Computed values

Formula; Space group; Theory; Calculated bandgap energy [eV]; experimental value
cubic Cd4Al6Te13; I-43m; hybrid DFT (HSE06); 1.24; -
K2AuAs; Cmcm; DFT (r2SCAN); 1.23; -
tetragonal Ag2GaAlTe4; I-4; G0W0 with spin-orbit coupling; 1.60; -
monoclinic Ni7Ga2O10; Cm; r²SCAN+U; 1.91; -
monoclinic CaPb2WO6; P21/c; hybrid DFT (HSE06); 3.07; -
CaPdO2; P4/mmm; r²SCAN+rVV10; 0.00; -
orthorhombic CsHf8GaSi5Te2; Amm2; r²SCAN+rVV10; 0.00; -
monoclinic AlGeAsO6; Pc; G0W0 with spin-orbit coupling; 4.28; -
rhombohedral Ni3Al2Si3; R3m; DFT (r2SCAN); 0.00; -
RaHfN2; Pna21; DD-RSH-CAM with spin-orbit coupling; 2.85; -
orthorhombic TaNiB; Cmcm; DFT-PBEsol; 0.00; -
rhombohedral Bi2SeS2; R-3m; hybrid DFT (HSE06); 1.35; -
cubic SrGeO3; Pm-3m; DD-r²SCANH with spin-orbit coupling; 3.01; band gap = 2.8 eV (cubic perovskite)
orthorhombic ScTi5N4; Pmmm; DFT (r2SCAN); 0.00; -
rhombohedral PbS; R-3m; hybrid DFT (HSE06); 0.50; PbS (phase not stated): band gap = 0.41 eV (direct, bulk)
tetragonal PbGaSbO4; P42/m; DFT (r2SCAN); 2.49; -
delafossite LaCuO2; R-3m; DFT (r2SCAN); 2.76; -
trigonal Ga2GeSe2; P3m1; hybrid DFT (HSE06); 1.15; -
rhombohedral InSeBr; R3m; HSE06+D3; 2.30; -
tetragonal Fe3Ni; P4/nmm; DFT (r2SCAN); 0.00; -
rhombohedral SrCa2WO6; R3; hybrid DFT (HSE06); 4.82; -
Zr5HgC4; P-3m1; DFT (r2SCAN); 0.00; -
Ti3Tc2Ru; Cmmm; DFT (r2SCAN); 0.00; -
NaBa7MnMo7O32; P-4; hybrid DFT (HSE06); 2.57; -